DFT results

When Fe2Si (space group P63/mmc) (at 6 GPa) is calculated with MACE-MPA-0 (machine-learned potential), the mean atomic volume is 10.9 Å³ per atom. When Al₂Bi₃Ga (space group P3m1, No. 156) is calculated with GGA-PBE, the mean atomic volume is 33.3 Å³ per atom. When wurtzite AsIn (at p = 2 GPa) is calculated with PET-MAD-S 1.6 (machine-learned potential), the mean atomic volume is 27.5 Å³ per atom. As measured, AsIn (F-43m) at ambient pressure has a volume of 27.79 Å³/atom (diffraction). When CNiO₃ (space group R-3c, No. 167) (ε_[11-20] = +2%, uniaxial) is calculated with GGA-PBEsol, the mean atomic volume is 8.8 Å³ per atom. In the lab, unstrained CNiO3 (R-3c) shows a volume of 9.05 Å³/atom (diffraction). When BaO₆PbZr₂ (space group P4/mmm, No. 123) is calculated with GGA-PBE, the mean atomic volume is 14.9 Å³ per atom. When Ta6CN5 (space group P2/m) is calculated with r²SCAN, the mean atomic volume is 10.8 Å³ per atom. We ran GGA-PBEsol on ordered Zr₀.₄Ti₀.₆N (space group C2/m, No. 12) and found that its mean atomic volume is 10.4 Å³ per atom. When Al₄Cu (space group I4/mmm, No. 139) is calculated with PBE+D4, the mean atomic volume is 14.7 Å³ per atom. When h-BN (space group P6₃/mmc, No. 194) (ε_[11-20] = +1.2%, uniaxial) is calculated with rev-vdW-DF2, the mean atomic volume is 9.1 Å³ per atom. As measured, unstrained BN (P63/mmc) has a volume of 9.04 Å³/atom (diffraction). We ran PET-MAD-S 1.6 (machine-learned potential) on ordered In₀.₅GaAl₀.₅Se₃ (space group R3, No. 146) (ε_[0001] = -2%, uniaxial) and found that its mean atomic volume is 22.1 Å³ per atom. When TiS2 (space group P-3m1) is calculated with PBE+D3(BJ), the mean atomic volume is 18.0 Å³ per atom. In the lab, it shows a volume of 18.96 Å³/atom (diffraction). When BiGaN2 (space group P3m1) is calculated with GGA-PBE, the mean atomic volume is 16.5 Å³ per atom. When ordered NaCl₀.₈Br₀.₂ (space group R-3m, No. 166) (biaxial ε_∥ = +2.4%, (0001) plane) is calculated with DFT-LDA, the mean atomic volume is 22.0 Å³ per atom. We ran CHGNet 0.3.0 (machine-learned potential) on ordered Mg₀.₅Cd₀.₅S₀.₅Se₀.₅ (space group Pmm2, No. 25) (ε_[010] = -0.5%, uniaxial) and found that its mean atomic volume is 26.6 Å³ per atom. When VPt3 (space group Pm-3m) is calculated with r2SCAN+rVV10, the mean atomic volume is 14.7 Å³ per atom. Experiment gives VPt3 (Pm-3m) a volume of 14.49 Å³/atom (diffraction). We ran r²SCAN on B1 PbS and found that its mean atomic volume is 26.6 Å³ per atom. Measurements on it find a volume of 26.15 Å³/atom (diffraction). When BaInSi₂Ta (space group Cmmm, No. 65) is calculated with GGA-PBE, the mean atomic volume is 23.5 Å³ per atom. We ran GGA-PBE on ordered In₁.₅Al₀.₅O₃ (space group R32, No. 155) (R3 chemical order, 38% hetero-pairs) and found that its mean atomic volume is 12.0 Å³ per atom. When FeLiS₂ (space group P-3m1, No. 164) is calculated with MACE-MPA-0 (machine-learned potential), the mean atomic volume is 14.3 Å³ per atom. When CaFe₂O₄ (space group Cmcm, No. 63) (ε_[001] = +1%, uniaxial) is calculated with GGA-PBEsol, the mean atomic volume is 10.2 Å³ per atom. We ran PET-OMAD-S (machine-learned potential) on AsIn₂Pt₈ (space group P4/mmm, No. 123) and found that its mean atomic volume is 16.1 Å³ per atom. When O₆PbSnSr₂ (space group P4mm, No. 99) is calculated with GGA-PBEsol, the mean atomic volume is 14.4 Å³ per atom. When A15 SiTa₃ (ε_[110] = -1.5%, uniaxial) is calculated with PET-OMat-S (machine-learned potential), the mean atomic volume is 16.8 Å³ per atom. We ran PET-OMAD-S (machine-learned potential) on BGaP₂ (space group P-4m2, No. 115) and found that its mean atomic volume is 15.4 Å³ per atom.